Computed values

Formula	Symmetry	Case	Functional	Remark	Result	experimental value
Ba3SnTi2O9	P4/mmm	-1% biaxial strain in the (100) plane	PBE0+D3(BJ)-ATM	-	calculated band gap 3.9 eV	-
ordered Mg₀.₂₅Cd₀.₂₅Zn₀.₅O	R3m, #160	-	PBE+D3(BJ)	-	calculated band gap 0.6 eV	-
O₆PbSrTi₂	I4̄2m, #121	biaxially strained by +4.5% in the (001) plane	PBEsol	-	strain normal to the (001) plane -2.830 %	-
GeBi2Te4	I-4m2	-	r2SCAN	-	density 7.065 g/cm³; mean distance to the nearest neighbour 3.046 Å; lattice constant a 6.205 Å; lattice constant c 12.22 Å; mean distance from the Bi site to its 6 nearest neighbours 3.114 Å	GeBi2Te4 (trigonal, R-3m): density = 7.512 g/cm³ (calculated from X-ray cell)
AuNi₂TiZn₂	P4mm, #99	-	optB86b-vdW	-	density of states within about 0.2 eV of the Fermi level 0.765 states/eV per atom	-
BiNaOTe	P4/nmm, #129	-	SevenNet-l3i5 (machine-learned potential)	-	elastic constant C11 87.44 GPa; elastic constant C12 53.17 GPa; elastic constant C13 31.89 GPa; elastic constant C33 74.19 GPa; elastic constant C44 -0.78 GPa	-
AgCu₂In	F4̄3m, #216	-	vdW-DF-C09	-	calculated band gap 0.0 eV	-
hafnium ditelluride (HfTe₂)	P3̄m1, #164	-	PBE+D3(BJ)	-	density of states within about 0.2 eV of the Fermi level 0.298 states/eV per atom; mean Fermi velocity 5.149 10⁵ m/s; Drude plasma energy (mean over directions) 2.920 eV; Drude plasma energy (in the basal plane) 3.310 eV; Drude plasma energy (along c) 1.915 eV; resistivity times mean free path, ρλ (mean over directions) 32.65 10⁻¹⁶ Ω m²	-
Mn2SeTe	P-6m2	-1.2% uniaxial strain along [0001]	PBEsol	-	net magnetic moment 0.0 μB per atom	-
CoCuHg₄Zn₄	Cmm2, #35	-	PBE	-	longest distance from Cu to its first shell of neighbours 2.791 Å	-
hcp tantalum	P6₃/mmc, #194	-	PET-OMat-S (machine-learned potential)	-	volume 19 Å³ per atom	Ta (P-421m): volume = 18.44 Å³/atom (295 K, diffraction)
carbon (C)	-	2D sheet, ΔL/L0 = +1% along the in-plane direction orthogonal to a shortest lattice vector, other dimensions clamped	LDA	doubtful: the k-mesh, or the interpolation on it, may be too coarse	energy relative to the unstrained cell 2.266 meV/atom; uniaxial stress, positive in tension 3.172 N/m	-
HfNiSi	F-43m	at 4 GPa	PBE	doubtful	mean electronic relative permittivity 19.49; long-wavelength refractive index (mean over directions) 4.414	-
ordered AlP₀.₈As₀.₂	Imm2, #44	uniaxial [100] strain of -3%, laterally clamped	PBEsol	-	lowest optical phonon at the zone centre (negative if imaginary) 82.17 cm⁻¹	-
ordered GaTe₀.₂₅Se₀.₅S₀.₂₅	R3m, #160	biaxially strained by +1.2% in the (0001) plane	CHGNet 0.3.0+D3(BJ) (machine-learned potential)	-	energy relative to the unstrained cell 0.665 meV/atom; mean in-plane stress, positive in tension 0.434 GPa	-
ordered PbHf₀.₅Ti₀.₅O₃	P4/mmm, #123	-	PBEsol	doubtful	mean electron effective mass 0.73 electron masses	-
ordered Ga₀.₇₅Al₀.₂₅N	P3m1, #156	-	r2SCAN	-	volume 11 Å³ per atom	-
Ge₄PbSe₃Te₂	R3m, #160	biaxially strained by +2.4% in the (0001) plane	optB88-vdW	doubtful	hole mass (harmonic mean over directions) 0.248 m_e	-
ordered W₀.₅Mo₀.₅SSe	P6̄m2, #187	biaxially strained by -3% in the (0001) plane	GFN1-xTB (tight binding)	-	energy relative to the unstrained cell 21.09 meV/atom; mean in-plane stress, positive in tension -6.511 GPa	-
Bi₂SeTe₂	-	2D sheet	LDA	-	calculated band gap 0.8 eV	-
Cu₂Ni₆PdSn₃	P3̄m1, #164	-	r²SCAN+rVV10	-	formation energy -0.2 eV per atom	-
Br₆Mg₂Sn	-	2D sheet	PBE	-	electron affinity 3.3 eV	-
ordered PbHf₀.₅Zr₀.₅O₃	P4/mmm, #123	-	PBE	-	volume 15 Å³ per atom	-
ordered Sn₀.₁₂₅Si₀.₈₇₅	R3m, #160	biaxially strained by +1% in the (0001) plane	PET-OMAD-S (machine-learned potential)	-	energy relative to the unstrained cell 2.179 meV/atom; mean in-plane stress, positive in tension 1.599 GPa	-
F₄MgMn	Cmmm, #65	uniaxially strained by +2% along [010]	HSE06	-	net magnetic moment 0.8 μB per atom	-
HfZr3O8	C2/c	-	rSCAN	-	calculated band gap 4.6 eV	-
CMn₃Sn	Pm3̄m, #221	-	MACE-MPA-0 (machine-learned potential)	-	formation energy -0.1 eV per atom	-
Al₃NiRu₃	Cm, #8	-	PBEsol	-	density of states within about 0.2 eV of the Fermi level 0.695 states/eV per atom	-
15R-SiC	R3m	-1% biaxial strain in the (0001) plane	BLYP+D3(BJ)	-	calculated band gap 2.2 eV	unstrained SiC (15R, R3m): band gap = 3.0 eV (indirect)
CHfN₄Ti₄	R3m, #160	-	r2SCAN	-	volume 10 Å³ per atom	-
L12 Co₃Nb	-	biaxially strained by -1% in the (001) plane	PET-OMAD-S (machine-learned potential)	-	lowest optical phonon at the zone centre (negative if imaginary) 196.8 cm⁻¹	-
wurtzite boron phosphide	-	biaxially strained by -1% in the (0001) plane	PBEsol+D3(BJ)	-	mean electronic relative permittivity 9.310	unstrained BP (zincblende, F-43m): electronic permittivity = 8.6